Calculated properties

PET-OMat-S (machine-learned potential) run on ScNbC₂ in R-3m (remark: without LO-TO splitting) finished: ω_max(Γ) = 673 cm-1
PBEsol run on ordered Mg₀.₆Zn₀.₄Se in C2/m (remark: without LO-TO splitting) finished: ω_max(Γ) = 266 cm-1
r²SCAN run on WRh₃ in P6₃/mmc (remark: without LO-TO splitting) finished: ω_max(Γ) = 251 cm-1
CHGNet 0.3.0 (machine-learned potential) run on In₅Ga₂Sb₃As₄ in R3m (remark: without LO-TO splitting) finished: ω_max(Γ) = 162 cm-1
SevenNet-l3i5 (machine-learned potential) run on Sr2Ni2GaGe in P4mm (remark: without LO-TO splitting) finished: ω_max(Γ) = 217 cm-1
PBEsol run on Co5Pd in P-3m1, at 15 GPa (remark: without LO-TO splitting) finished: ω_max(Γ) = 319 cm-1
WC run on Ti₂NbSi₂ in P4/mbm (remark: without LO-TO splitting) finished: ω_max(Γ) = 472 cm-1
r²SCAN run on LuWO₄ in Cmmm (remark: without LO-TO splitting) finished: ω_max(Γ) = 819 cm-1
LDA run on Mg₂PbZnSe₄ in I-42m (remark: without LO-TO splitting) finished: ω_max(Γ) = 288 cm-1
PET-OMat-S (machine-learned potential) run on Zn₂Cu in P4/nmm (remark: without LO-TO splitting) finished: ω_max(Γ) = 209 cm-1
SevenNet-0 (machine-learned potential) run on Hf₂V₂C₃ in I4/mmm (remark: without LO-TO splitting) finished: ω_max(Γ) = 702 cm-1
r²SCAN run on KNa₂BiBr₆ in R3, +1.6% equibiaxial strain in (0001) (remark: without LO-TO splitting) finished: ω_max(Γ) = 161 cm-1
PBEsol run on LaSc2O4I in P4/mmm (remark: without LO-TO splitting) finished: ω_max(Γ) = 545 cm-1
PBEsol run on L10 VIr in P4/mmm, +1.8% shear deformation between [110] and [001] (remark: without LO-TO splitting) finished: ω_max(Γ) = 249 cm-1
PBEsol+D3 run on ordered Mg₀.₇₅Hg₀.₂₅Te in P-43m, external pressure of 2 GPa (remark: without LO-TO splitting) finished: ω_max(Γ) = 298 cm-1
PBEsol run on SnGe₅ in P3m1, external pressure of 4.5 GPa (remark: without LO-TO splitting) finished: ω_max(Γ) = 293 cm-1
MACE-MPA-0 (machine-learned potential) run on AgSeO₃ in P2₁/m, +1.5% equibiaxial strain in (001) (remark: without LO-TO splitting) finished: ω_max(Γ) = 795 cm-1
PET-OMAD-S (machine-learned potential) run on SbAsO4 in I41/a (remark: without LO-TO splitting) finished: ω_max(Γ) = 739 cm-1
SevenNet-0 (machine-learned potential) run on Ga₂NAs in P3m1, +1.5% equibiaxial strain in (11-20) (remark: without LO-TO splitting) finished: ω_max(Γ) = 449 cm-1
MACE-MPA-0 (machine-learned potential) run on Pb₄CGe₃ in P-4m2, ε_biax = +3% in the (001) plane, all other strains zero (remark: without LO-TO splitting) finished: ω_max(Γ) = 318 cm-1
r2SCAN+D3(BJ) run on ZrMo₂O₈ in P-3m1 (remark: without LO-TO splitting) finished: ω_max(Γ) = 1020 cm-1
PBEsol run on Pb5Se3Te2 in Immm, at 1 GPa (remark: without LO-TO splitting) finished: ω_max(Γ) = 140 cm-1
GFN1-xTB (tight binding) run on ordered Mo₀.₅W₀.₅Se₁.₇₅S₀.₂₅ in Cm (remark: doubtful: it relaxed to a cell whose proportions differ from the given one's by over 8%; without LO-TO splitting) finished: ω_max(Γ) = 352 cm-1
PBEsol run on Al₃B₂As₅ in R3m (remark: without LO-TO splitting) finished: ω_max(Γ) = 632 cm-1
r²SCAN run on BaPbS₂ in Pm (remark: without LO-TO splitting) finished: ω_max(Γ) = 199 cm-1
PBEsol run on monoclinic LaNbO₄ (remark: without LO-TO splitting) finished: ω_max(Γ) = 783 cm-1 [measured: highest zone-centre phonon 803 cm⁻¹ (at room temperature, by Raman spectroscopy, on a polycrystal)]
optB88-vdW run on WZrS₂Se₂ in P3m1 (remark: without LO-TO splitting) finished: ω_max(Γ) = 374 cm-1
PBEsol run on Sc₂TiGa in P4/mmm (remark: without LO-TO splitting) finished: ω_max(Γ) = 228 cm-1
PBEsol run on ZrSi₂ in Cmcm, ε_biax = -3% in the (001) plane, all other strains zero (remark: without LO-TO splitting) finished: ω_max(Γ) = 471 cm-1
r²SCAN run on B2 CoGa, external pressure of 3 GPa (remark: without LO-TO splitting) finished: ω_max(Γ) = 252 cm-1
PET-MAD-S 1.6 (machine-learned potential) run on InAl₃BiAs₃ in Pm (remark: without LO-TO splitting) finished: ω_max(Γ) = 354 cm-1
r²SCAN run on AgHg₂AlSe₃S in Cm (remark: without LO-TO splitting) finished: ω_max(Γ) = 406 cm-1